perovskite KMgF3 (Pm-3m) by PET-OMAD-S (machine-learned potential) -> speed of sound (longitudinal, polycrystalline) 6.511 km/s, shear sound speed (polycrystalline) 3.824 km/s, elastic Debye temperature θD 540.6 K [experiment: longitudinal speed of sound 6.669 km/s (cubic perovskite, 293 K, Hill average of single-crystal elastic constants, ultrasonic pulse), transverse speed of sound 3.938 km/s (cubic perovskite, 298 K, Hill average of single-crystal elastic constants, ultrasonic pulse), Debye temperature 556.5 K (cubic perovskite, 293 K, from elastic constants, from room-temperature elastic constants, Hill average, ultrasonic pulse)]
InAlP2 (P-4m2), uniaxially strained by -1.6% along [110] by PBEsol -> speed of sound (longitudinal, polycrystalline) 5.866 km/s, shear sound speed (polycrystalline) 3.192 km/s, elastic Debye temperature θD 374.7 K
ScAlN2 (R-3m), +2.25% [0001]/[11-20] shear strain by PBEsol -> speed of sound (longitudinal, polycrystalline) 10.23 km/s, shear sound speed (polycrystalline) 6.136 km/s, elastic Debye temperature θD 946.4 K
NbTa (Pm-3m) by PET-OMat-S (machine-learned potential) -> speed of sound (longitudinal, polycrystalline) 4.021 km/s, shear sound speed (polycrystalline) 1.209 km/s, elastic Debye temperature θD 155.7 K [experiment: NbTa (alloy, Im-3m): Debye temperature 260 K (calorimetric, low-temperature specific heat)]
L12 TiZn3 (Pm-3m) by PET-OMAD-S (machine-learned potential) -> speed of sound (longitudinal, polycrystalline) 4.723 km/s, shear sound speed (polycrystalline) 2.632 km/s, elastic Debye temperature θD 359.4 K
rock-salt CaSe (Fm-3m) by LDA -> speed of sound (longitudinal, polycrystalline) 5.150 km/s, shear sound speed (polycrystalline) 3.047 km/s, elastic Debye temperature θD 346.4 K
L12 Ag3Mg by PET-OMAD-S (machine-learned potential) -> speed of sound (longitudinal, polycrystalline) 4.024 km/s, shear sound speed (polycrystalline) 2.071 km/s, elastic Debye temperature θD 268.9 K
BN (F-43m) by PET-OMAD-S (machine-learned potential) -> speed of sound (longitudinal, polycrystalline) 15.20 km/s, shear sound speed (polycrystalline) 9.790 km/s, elastic Debye temperature θD 1776 K [experiment: longitudinal speed of sound 16420 m/s (zincblende, orientational average, from measured elastic moduli), transverse speed of sound 11200 m/s (zinc blende, orientational average, inelastic X-ray scattering), Debye temperature 1700 K (zincblende)]
Nb (Im-3m), at 2 GPa by PET-OMAD-S (machine-learned potential) -> speed of sound (longitudinal, polycrystalline) 4.554 km/s, shear sound speed (polycrystalline) 1.610 km/s, elastic Debye temperature θD 210.6 K [experiment: Nb (Im-3m) at ambient pressure: transverse speed of sound 2090 m/s; Nb (bcc, Im-3m) at ambient pressure: longitudinal speed of sound 4900 m/s, Debye temperature 275 K (calorimetric, approximate)]
TiRuAl (I4mm) by r²SCAN -> speed of sound (longitudinal, polycrystalline) 6.690 km/s, shear sound speed (polycrystalline) 3.737 km/s, elastic Debye temperature θD 505.8 K
Mg2ZnO3 (I4/mmm), +1.5% biaxial strain in the (001) plane by PBEsol -> speed of sound (longitudinal, polycrystalline) 7.841 km/s, shear sound speed (polycrystalline) 4.602 km/s, elastic Debye temperature θD 713.1 K
LiBC (P63/mmc), uniaxially strained by -0.5% along [1-100] by PBEsol -> speed of sound (longitudinal, polycrystalline) 12.46 km/s, shear sound speed (polycrystalline) 7.882 km/s, elastic Debye temperature θD 1320 K